First-principles data

Crystal & Symmetry & Functional & Formation enthalpy [eV per atom] & experimental value \\
\hline
iron diantimonide & I4/mcm & r²SCAN & 0.25 & FeSb2 (Pnnm): formation enthalpy -15.1 kJ/mol, or -0.0522 eV/atom (298 K) \\
Y6Al11GeN18 & P1 & r2SCANh & -1.53 & - \\
LiMn$_{14}$S$_{14}$I & I-4 & HSE06 & -1.18 & - \\
LiY$_{7}$Ni$_{7}$SiF$_{40}$ & P1 & r2SCAN+U & -3.44 & - \\
FeW$_{4}$(N$_{2}$)$_{2}$(N$_{3}$)$_{22}$Br & P1 & r2SCAN+rVV10 & 0.50 & - \\
ferric arsenate & C222$_{1}$ & r²SCAN & -1.43 & FeAsO4 (P21/c): formation enthalpy -899 kJ/mol (298.15 K, calorimetry) \\
Zr$_{2}$CCl & R-3m & r2SCAN+rVV10 & -1.23 & - \\
double perovskite Ba$_{2}$MgMoO$_{6}$ & - & r²SCAN & -2.89 & - \\
Tl$_{2}$CaCdF$_{6}$ & P4/mmm & r2SCAN+rVV10 & -2.79 & - \\
TiGeSe$_{3}$ & Fddd & r2SCAN+rVV10 & -0.84 & - \\
Gd3SbO7 & Cmcm & r²SCAN & -3.16 & - \\
IrPd$_{6}$Au$_{2}$Zn$_{9}$ & Cmmm & r²SCAN & -0.47 & - \\
MgZnO$_{2}$ & R-3m & r²SCAN & -2.27 & - \\
Au & Im-3m & r²SCAN & 0.02 & - \\
Zr$_{4}$C$_{3}$ & C2/m & r²SCAN & -0.82 & - \\
Li$_{4}$Mg$_{5}$Zn$_{16}$Se$_{21}$Cl$_{4}$ & I-4m2 & r²SCAN & -1.11 & - \\